First-principles data

DFT-PBEsol run on SrO (P6₃/mmc, No. 194) finished: fixed-lattice dE_g/dT near 300 K = -0.453 meV/K, ε∞ (PBEsol) = 3.90, static dielectric permittivity εs from the PBEsol functional = 20.7, average energy of the IR-active phonons calculated with PBEsol = 56 meV [measured: SrO (Fm-3m): electronic permittivity = 3.46, static permittivity = 13]